Calculated properties

Ti₄Mn [I4/m, tetragonal] was studied in BEEF-vdW, where its DOS near EF (about ±0.2 eV) equals 1.223 states/eV per atom.
Within vdW-DF-cx, SrMg₆Al₂ [P4/mmm, tetragonal] (remark: doubtful) is found to have a DOS near EF (about ±0.2 eV) of 0.388 states/eV per atom.
HfSiTe [P4/nmm] (on the lattice of HfSiSe) was studied in WC, where its DOS near EF (about ±0.2 eV) equals 0.238 states/eV per atom.
Within LDA, TaWNiAl₅ [Pmm2, orthorhombic] is found to have a DOS near EF (about ±0.2 eV) of 0.474 states/eV per atom.
Within r²SCAN, Hf₄Ru₃Co [Pmmm, orthorhombic] ((001) biaxial strain, ε = +1%) is found to have a DOS near EF (about ±0.2 eV) of 0.371 states/eV per atom, a spin polarisation in the vicinity of the Fermi level of 46.10 % and a maximum local spin moment of 1.555 μB.
CoTaMo4 [Cmmm] (on the lattice of TiTaMo4) was studied in AM05, where its DOS near EF (about ±0.2 eV) equals 1.082 states/eV per atom, its spin polarisation in the vicinity of the Fermi level equals 7.62 % and its maximum local spin moment equals 1.458 μB.
Zr₃TiC₂Sn₂ [P3m1, trigonal] (+1.2% strain applied along the [112̄0] axis) was studied in HSE, where its DOS near EF (about ±0.2 eV) equals 0.321 states/eV per atom, its strain energy equals 1.769 meV per atom and its σ_uniaxial (tensile > 0) equals 2.840 GPa.
Within r2SCAN+SOC, HfNbZrS6 [R3] is found to have a DOS near EF (about ±0.2 eV) of 0.514 states/eV per atom.
Within GGA-PBEsol, Ru₅CoNi [R3m, rhombohedral] (fixed Fe₅CoNi cell) is found to have a DOS near EF (about ±0.2 eV) of 1.003 states/eV per atom.
Ca₂HfZrSb₄ [P2/m, monoclinic] was studied in r²SCAN, where its DOS near EF (about ±0.2 eV) equals 0.173 states/eV per atom.
fcc nickel ((110) biaxial strain, ε = +0.5%) was studied in GGA-PBEsol, where its DOS near EF (about ±0.2 eV) equals 1.695 states/eV per atom, its average electron speed at the Fermi level equals 2.784 10⁵ m/s, its spin polarisation in the vicinity of the Fermi level equals -80.10 %, its maximum local spin moment equals 0.609 μB, its E_MAE (easy axis > 0) equals 0.009 meV per atom and its MAE density (easy axis if positive) equals 0.144 MJ/m³. In the lab, unstrained Ni (Fm-3m) shows an ordered moment of 0.62 μB (for Ni, neutron scattering). In the lab, unstrained Ni (fcc, Fm-3m) shows a magnetic anisotropy constant of -0.0057 MJ/m³ (single crystal, 298 K, cubic K1).
La₂Rh₄PdAs₃ [P4̄m2, tetragonal] was studied in HSE, where its DOS near EF (about ±0.2 eV) equals 0.344 states/eV per atom.
Sn₂Cd₃SeTe₄ [I4mm, tetragonal] was studied in r2SCAN-L, where its DOS near EF (about ±0.2 eV) equals 0.178 states/eV per atom.
Within LDA, cobalt monogermanide [P6/mmm, hexagonal] is found to have a DOS near EF (about ±0.2 eV) of 0.442 states/eV per atom.
WMnFeGa [F4̄3m, cubic] was studied in LDA, where its DOS near EF (about ±0.2 eV) equals 0.168 states/eV per atom and its average electron speed at the Fermi level equals 3.061 10⁵ m/s.
YFeI [P-3m1] was studied in LDA+SOC, where its DOS near EF (about ±0.2 eV) equals 0.641 states/eV per atom, its maximum local spin moment equals 1.106 μB and its highest atom-resolved orbital moment mL in absolute value equals 0.012 μB.
Mo₂RhS₂Se₄ [P3m1, trigonal] was studied in MN15-L, where its DOS near EF (about ±0.2 eV) equals 0.273 states/eV per atom.
AgCu2I4 [P-42m] (+2% biaxial strain in the (110) plane, other dimensions held) was studied in PBEsol+D3(BJ), where its DOS near EF (about ±0.2 eV) equals 0.884 states/eV per atom.
AuNdO₂ [R3̄m, rhombohedral] was studied in PBEsol+SOC, where its DOS near EF (about ±0.2 eV) equals 1.401 states/eV per atom, its maximum local spin moment equals 2.705 μB and its highest atom-resolved orbital moment mL in absolute value equals 1.529 μB.
Within r²SCAN, CeFeGa₂ [Cmcm, orthorhombic] is found to have a DOS near EF (about ±0.2 eV) of 1.050 states/eV per atom.
Cd₃SnSeTe₃ [R3m, rhombohedral] was studied in optB88-vdW, where its DOS near EF (about ±0.2 eV) equals 0.214 states/eV per atom.
Within r²SCAN, NiRh₂Ge₃ [P3̄m1, trigonal] is found to have a DOS near EF (about ±0.2 eV) of 0.487 states/eV per atom.
Within HISS, C38-type manganese aluminum germanide is found to have a DOS near EF (about ±0.2 eV) of 0.286 states/eV per atom, a spin polarisation in the vicinity of the Fermi level of -48.27 % and a maximum local spin moment of 3.559 μB. Measurements on it find an ordered moment of 1.7 μB (Cu2Sb type, for Mn, M(I) site).
Within GGA-PBEsol, Nb₄AlSn [I422, tetragonal] is found to have a DOS near EF (about ±0.2 eV) of 0.892 states/eV per atom, an arithmetic mean of the Voigt and Reuss shear moduli of 64.13 GPa, a Young's modulus (Voigt–Reuss–Hill average) of 170.1 GPa, a C11 of 240.1 GPa, a C12 of 138.1 GPa and a C13 of 115.5 GPa.
ZrHf₃Si₃Ge [Pm, monoclinic] (fixed ZrTi₃Si₃Ge cell) was studied in SG4, where its DOS near EF (about ±0.2 eV) equals 0.238 states/eV per atom.
Within WC, IrCoZn2 [P4/mmm] is found to have a DOS near EF (about ±0.2 eV) of 1.224 states/eV per atom, an average electron speed at the Fermi level of 2.628 10⁵ m/s, a spin polarisation in the vicinity of the Fermi level of -66.18 % and a maximum local spin moment of 1.025 μB.
Within HSE, V3Al [P4/mmm] is found to have a DOS near EF (about ±0.2 eV) of 0.476 states/eV per atom and an average electron speed at the Fermi level of 4.329 10⁵ m/s.
Within optB88-vdW, BaAg2As2 [I4/mmm] (+1.6% uniaxial strain along [001], other dimensions held) is found to have a DOS near EF (about ±0.2 eV) of 0.410 states/eV per atom, a strain energy of 1.500 meV per atom and a σ_uniaxial (tensile > 0) of 1.283 GPa.
Within GGA-PBEsol, Y₃Pt₂In₃ [P6̄2m, hexagonal] (remark: doubtful) is found to have a DOS near EF (about ±0.2 eV) of 0.535 states/eV per atom.
Within r2SCAN+D3(BJ), Pd₅SnTe₂ [I4/mmm, tetragonal] ((001) biaxial strain, ε = +1%) is found to have a DOS near EF (about ±0.2 eV) of 0.410 states/eV per atom, a strain energy of 1.495 meV per atom and an average of the two in-plane principal stresses (tension taken as positive) of 1.095 GPa.
Within GGA-PBEsol, Cs₃In₃P₂ [R3̄m, rhombohedral] (remark: doubtful: the average over energy may be far from the value at the Fermi level itself, and can even change the other way) is found to have a DOS near EF (about ±0.2 eV) of 1.105 states/eV per atom.
Within LAK, Ti₂W₂Co₂NiPt [Cmmm, orthorhombic] ((001) biaxial strain, ε = +1%) is found to have a DOS near EF (about ±0.2 eV) of 0.848 states/eV per atom.